First-principles data

rev-vdW-DF2 gives GeBi2Sb2Se7 [P3m1] a mean atomic volume of 27.1 A^3/atom.
PBE+D3(BJ) predicts that Ga3B3N5Sb [P3m1] has a ρ of 5.708 g/cm3, a ⟨d_NN⟩ of 1.767 Å, a unit-cell edge length a of 2.861 Å, a unit-cell edge length c of 17.79 Å and an average distance from the Sb site to its first coordination shell of 2.675 Å.
PW91 predicts that ZrGeSi2O8 [C2] (-4.5% biaxial strain in the (100) plane) has an electron band mass of 0.69 m_e.
GLLB-SC predicts that VTaSe5 [Pm] (under biaxial strain of +2% in the (001) plane, other dimensions fixed) has a calculated E_g of 0.62 eV.
GFN1-xTB (tight binding) predicts that In6P3As2Sb [P-4m2] (pressurized to 4 GPa) has a mean atomic volume of 26.6 A^3/atom.
DFT (PBE) predicts that PbAgLa2 [P4/mmm] (pressurized to 6 GPa) (remark: doubtful: the average over energy may be far from the value at the Fermi level itself, and can even change the other way) has a density of states within about 0.2 eV of the Fermi energy of 0.848 states/eV per atom.
GW (G0W0 from PBE) predicts that rock-salt lead monoselenide (biaxially strained by +0.8% in the (001) plane) has a calculated E_g of 0.81 eV. In the lab, unstrained PbSe (halite, Fm-3m) shows a band gap of 0.27 eV.
DFT (PBE) gives LaSiGeNbO8 [I-4m2] a harmonic average of the effective mass of holes over crystal directions of 1.198 m_e.
DFT (r2SCAN) predicts that NbHfN2 [P4/mmm] has a density of states within about 0.2 eV of the Fermi energy of 0.430 states/eV per atom and a Fermi-surface average of v_F of 8.507 10⁵ m/s.
DFT (PBEsol) predicts that breithauptite (NiSb) [P63/mmc] has a density of states within about 0.2 eV of the Fermi energy of 0.514 states/eV per atom, a Fermi-surface average of v_F of 6.678 10⁵ m/s and a T_m of 1329 K. Experiment gives it a melting point of 1160 °C (NiAs type).
PBE+D3(BJ) predicts that Sn7MgO8 [I4mm] has an E_form of -1.49 eV atom⁻¹.
DFT (LDA) predicts that Ge2SSe [Pmc21] has a mean atomic volume of 20.1 A^3/atom.
DFT (PBE) predicts that AlIn4P5 [Imm2] has a mean atomic volume of 25.1 A^3/atom.
DFT (PBEsol) predicts that VHfN2 [P-6m2] (in the HfTaN2 lattice) has a density of states within about 0.2 eV of the Fermi energy of 0.473 states/eV per atom and a Fermi-surface average of v_F of 2.942 10⁵ m/s.
DFT (LDA) gives PtMgSr3O6 [R-3c] (uniaxially strained by +1.6% along [1-100], zero transverse strain) (remark: doubtful: the differences between the cells may be largely numerical noise or rounding) a harmonic average of the effective mass of holes over crystal directions of 1.713 m_e.
GFN1-xTB (tight binding) predicts that Ga3P2As [I-4m2] has a G_H of 35.22 GPa, a polycrystalline Young's modulus (Hill) of 89.49 GPa, an elastic constant C11 of 118.0 GPa, an elastic constant C12 of 28.87 GPa, an elastic constant C13 of 48.19 GPa and an elastic constant C33 of 98.40 GPa.
PBE+U gives Rb2CrW3O12 [C2/m] a maximum site-projected spin moment of 2.060 Bohr magnetons.
DFT (LDA) gives TaScLa2 [Pmm2] a mean atomic volume of 24.4 A^3/atom.
optB88-vdW predicts that Sn3SSe5 [P3m1] has an E_form of -0.32 eV atom⁻¹.
DFT (PBEsol) predicts that CsCl-type cobalt monosilicide [Pm-3m] has a magnetic moment per atom of 0.22 μB per atom.
DFT (PBE) predicts that Ti3C2Si [P63/mmc] (biaxially strained by +2.4% in the (0001) plane) has a density of states within about 0.4 eV of the Fermi energy of 0.310 states/eV per atom.
DFT (LDA) predicts that BiNiSc [F-43m] (in the ScNiSb lattice) has a calculated E_g (direct) of 1.292 eV.
PET-OMat-S (machine-learned potential) gives zinc-blende ZnTe (biaxially strained by +0.8% in the (001) plane) (remark: without LO-TO splitting) a highest Γ-point phonon frequency of 164 cm^-1. As measured, unstrained ZnTe (zinc blende, F-43m) has a highest zone-centre phonon of 177 cm⁻¹ (single crystal, 300 K, off-resonance Raman).
rVV10 predicts that MoW2S6 [P3m1] (biaxially strained by +3% in the (0001) plane) (remark: without LO-TO splitting) has a highest Γ-point phonon frequency of 429 cm^-1.
DFT (LDA) gives PdPtNi2 [I4/mmm] a magnetic moment per atom of 0.52 μB per atom.
MACE-MPA-0 (machine-learned potential) predicts that GeSi4C5 [I-4] has a mean atomic volume of 10.9 A^3/atom.
PET-OMat-S+D3(BJ) (machine-learned potential) predicts that In3P2As [Cm] has a mean atomic volume of 26.5 A^3/atom.
DFT (PBEsol) gives ZnPtCd2 [P4/mmm] a density of states within about 0.2 eV of the Fermi energy of 0.368 states/eV per atom and a Fermi-surface average of v_F of 9.003 10⁵ m/s.
PBE+D3(BJ) predicts that VTaO5 [P21/m] (under biaxial strain of +3.6% in the (001) plane, other dimensions fixed) has a calculated E_g of 1.68 eV.
PBEsol+D3(BJ) predicts that B3PAs2 [Imm2] (biaxially strained by +1.6% in the (100) plane) has a calculated E_g (direct) of 1.599 eV.
MEAM (force field) predicts that Ni3Co4Fe [P-4m2] has a G_H of 84.72 GPa, a polycrystalline Young's modulus (Hill) of 223.1 GPa, an elastic constant C11 of 280.5 GPa, an elastic constant C12 of 173.2 GPa, an elastic constant C13 of 159.3 GPa and an elastic constant C33 of 279.6 GPa.
DFT (r2SCAN) predicts that SnSi4C5 [I-4m2] (+1.5% biaxial strain in the (001) plane) has a calculated E_g (direct) of 1.528 eV.